Computed values

Cu2Ge2SSe2Te (Pm)
functional: rVV10
cell volume per atom: 21.1 Å³ per atom

zinc-blende CdTe (F-43m)
functional: SevenNet-0 (machine-learned potential)
cell volume per atom: 36.4 Å³ per atom
lab value: volume 34.01 Å³/atom (diffraction)

lithium metathioborate (R3m)
functional: GGA-PBE
cell volume per atom: 15.4 Å³ per atom

As2Ge4Nb3Sb2Ta (I4mm)
functional: SevenNet-l3i5 (machine-learned potential)
cell volume per atom: 18.4 Å³ per atom

In2SSe (P-6m2)
functional: vdW-DF-cx
cell volume per atom: 28.3 Å³ per atom

NbS2Te2W (P3m1), uniaxial [11-20] strain of -3%
functional: rev-vdW-DF2
cell volume per atom: 22.4 Å³ per atom

CaHf2O6Pb (P4/mmm)
functional: MACE-MPA-0 (machine-learned potential)
cell volume per atom: 14.1 Å³ per atom

Li2PdH4 (I4/mmm)
functional: GGA-PBEsol
cell volume per atom: 9.1 Å³ per atom

Pb2HfGeSi2N8 (Cm)
functional: GGA-PBEsol
cell volume per atom: 11.8 Å³ per atom

La3Sc3Zn2C2 (P-4m2)
functional: GGA-PBEsol
cell volume per atom: 21.5 Å³ per atom

Na2ClBr (R-3m)
functional: PBE+D3(BJ)
cell volume per atom: 23.8 Å³ per atom

Si5GeN8 (Pm), -3% uniaxial strain along [100]
functional: PET-MAD-S 1.6 (machine-learned potential)
cell volume per atom: 10.5 Å³ per atom

SeTe3Zn4 (I-42m)
functional: GGA-PBEsol
cell volume per atom: 26.4 Å³ per atom

In6Ga2Te3Se5 (Pm), +2% biaxial strain in the (001) plane
functional: PBE+D3(BJ)
cell volume per atom: 31.0 Å³ per atom

Ge2Lu2O5 (P-3m1)
functional: rVV10
cell volume per atom: 14.5 Å³ per atom

SrTi3O6 (P4/mmm)
functional: PBEsol+U
cell volume per atom: 11.8 Å³ per atom

NbO5Ta (P2/m), +1.5% (001) biaxial strain
functional: MACE-MPA-0 (machine-learned potential)
remark: doubtful: it relaxed to a cell whose proportions differ from the given one's by over 8%
cell volume per atom: 17.9 Å³ per atom

InGa3N4 (P-4m2), +1.2% biaxial strain in the (001) plane
functional: GGA-PBEsol
cell volume per atom: 12.4 Å³ per atom

CrLaO6Te (P-31c), uniaxial [11-20] strain of +1.5%
functional: r²SCAN
cell volume per atom: 13.4 Å³ per atom

Pb2Se3Sn (P-3m1), under 2 GPa pressure
functional: MACE-MPA-0 (machine-learned potential)
cell volume per atom: 28.2 Å³ per atom

As4GaIn3 (R3m), -0.8% (0001) biaxial strain
functional: LDA
cell volume per atom: 25.9 Å³ per atom

AgHgPd2 (C2/m)
functional: MACE-MPA-0 (machine-learned potential)
cell volume per atom: 17.3 Å³ per atom

lanthanum aluminum germanide (I41md)
functional: GGA-PBE
cell volume per atom: 23.6 Å³ per atom
lab value: volume 23.23 Å³/atom (diffraction)

CdTe5 (Pmna)
functional: PBE+D4
cell volume per atom: 31.7 Å³ per atom